Task: estimate the PBEsol result for the (11-20) VCo2NiSi5 surface in P3m1 (t_film = 5.6 Å) (remark: doubtful: the cells may differ in a second way, such as a distortion that only some of them made, so their differences needn't come from the stated change).
Answer: work function 4.8 eV

Task: estimate the PBEsol result for neutral hydrogen in an interstitial position in AgBiW2O8 in I-4 (24-atom host supercell) (remark: doubtful: the cell isn't fully relaxed).
Answer: net spin moment of the cell 1 μB and largest spin moment on one atom 0.346 μB

Q: What does r2SCAN give for the (001) Pb3SeTe2 surface in Immm (t_film = 20.1 Å)?
A: The mean distance to the nearest neighbour is 3.103 Å, the distance between the film's outermost nuclei is 18.32 Å and the shortest distance between two atoms is 2.916 Å.

Q: What does rVV10 give for Ga2Te5 in Cmc21 (remark: doubtful)?
A: The hole mass (harmonic mean over directions) is 0.484 m_e.

Q: What does PBEsol+D3(BJ)-ATM give for the (11-20) surface of UCu2P2 in P-3m1 (7.7 Å film)?
A: The magnetic moment is 0.4 μB per atom.

Q: What does PBEsol give for Hf4ZnGa in P4/mcc (remark: without LO-TO splitting)?
A: The highest zone-center phonon is 274 cm⁻¹.

Q: What does HSE06 give for HgMgZn2Te4 in Pm?
A: The hole mass (harmonic mean over directions) is 0.265 m_e and the energy of mixing from HgZn3Te4 and HgMg3Te4 in the Pmm2 structure is 5.209 meV/atom.

Task: estimate the LDA result for CdCoOS in P4/nmm.
Answer: calculated band gap 0.0 eV

Task: estimate the GW (G0W0@PBEsol) result for a sheet of In3Ga3S2Te4 in Cm (1 layer).
Answer: calculated smallest direct gap 2.495 eV

Task: estimate the HSE12s result for a phosphorus substitutional on vanadium (site 1 of 3) in V5S8 in C2/m (with 20% phosphorus).
Answer: net spin moment of the cell 7.121 μB and largest spin moment on one atom 1.805 μB

Q: What does r2SCAN give for a zirconium substitutional on calcium in CaYSe2 in P4/mmm (1 of 8 replaced)?
A: The substitution energy is 2.3 eV.

Task: estimate the HSE06 result for the (110) surface of Pt5Cu in P4/mmm (7.8 Å film) (remark: doubtful).
Answer: density of states within about 0.2 eV of the Fermi level 0.721 states/eV per atom

Task: estimate the PBEsol result for the (001) MnFeGe surface in Pnma (t_film = 11.2 Å).
Answer: magnetic moment 1.7 μB per atom

Q: What does HSE06 give for a lead substitutional on iridium in Ca5Ir3O12 in P-62m (1 of 6 replaced)?
A: The density of states within about 0.4 eV of the Fermi level is 0.210 states/eV per atom.

Task: estimate the r2SCAN+D3(BJ)-ATM result for the (10-10) surface of ZrCuAl in P-62m (5.7 Å film).
Answer: surface energy 2.4 J/m²

Task: estimate the r2SCAN result for the (11-20) Pb2CdSTe2 surface in P-3m1 (t_film = 13.0 Å) (remark: doubtful: the cells may differ in a second way, such as a distortion that only some of them made, so their differences needn't come from the stated change).
Answer: ionization energy 5.0 eV

Q: What does rigid-ion Morse (force field) give for the (110) surface of SrSnO3 in Cmcm (12.2 Å film)?
A: The surface energy is 1.5 J/m².

Q: What does r2SCAN give for Cl substituting for O (3-fold site) in ZnIn2TiO6 in R3 (1 in 24)?
A: The lattice constant a is 5.390 Å, the lattice constant c is 14.75 Å, the mean distance from the doped site to its nearest neighbour is 2.434 Å and the change in volume per atom is 6.818 %.

Task: estimate the PBEsol result for the (10-10) UCuGa surface in P63/mmc (t_film = 15.8 Å).
Answer: mean distance to the nearest neighbour 2.641 Å, distance between the film's outermost nuclei 14.55 Å and shortest distance between two atoms 2.512 Å

Q: What does HSE06 give for a neutral antimony-site vacancy (site 4 of 4) in In3AsSb2 in P3m1 (vs. pure elements, 36 atoms/cell) (remark: doubtful: it includes the strain energy of another functional's geometry)?
A: The formation energy is 3.0 eV.

Q: What does HSE06 give for the (010) α-Rb2Te surface (t_film = 5.5 Å)?
A: The calculated smallest direct gap is 2.063 eV.

Q: What does r2SCAN give for CaGeO3 in I4/mcm?
A: The volume is 10 Å³ per atom.
Experimentally, CaGeO3 (Pnma) has a volume of 10.32 Å³/atom (diffraction).

Task: estimate the vdW-DF-C09 result for neutral gallium on the arsenic site (site 4 of 4) in ordered Ga0.25Al0.75As in P3m1 (32-atom host supercell) (remark: doubtful).
Answer: net spin moment of the cell 0.052 μB

Q: What does r2SCAN+D4 give for a neutral fluorine-site vacancy in HCuOF in P21/c (32-atom host supercell)?
A: The net spin moment of the cell is 1 μB and the largest spin moment on one atom is 0.720 μB.

Q: What does AM05 give for Ta substituting for In in wurtzite InAs in P63mc (4.17% Ta) (remark: doubtful: the moment doesn't fit the electron count, so bands are partly filled on this k-mesh)?
A: The net spin moment of the cell is 1.75 μB and the largest spin moment on one atom is 1.096 μB.

Q: What does HSEsol give for the (001) ScTiP surface in P4/nmm (t_film = 14.1 Å)?
A: The work function is 2.4 eV.

Task: estimate the PBEsol result for the (100) BaCoSi surface in P4/nmm (t_film = 3.9 Å).
Answer: work function 3.3 eV

Q: What does PBEsol give for Cu2In in Fd-3m (remark: doubtful)?
A: The density of states within about 0.4 eV of the Fermi level is 0.279 states/eV per atom.

Task: estimate the rev-vdW-DF2 result for Ge2TeSSe2 in P21.
Answer: electron effective mass 0.44 electron masses

Q: What does LDA give for NiAuTe4 in P2/m?
A: The calculated band gap is 0.0 eV.

Q: What does HISS+SOC give for the (110) surface of ScHfIrPd in F-43m (4.6 Å film) (remark: doubtful: it includes the strain energy of another functional's geometry)?
A: The surface energy is 1.6 J/m².

Task: estimate the GLLB-SC result for ordered MgS0.5Te0.5 in I-42d.
Answer: calculated band gap 4.8 eV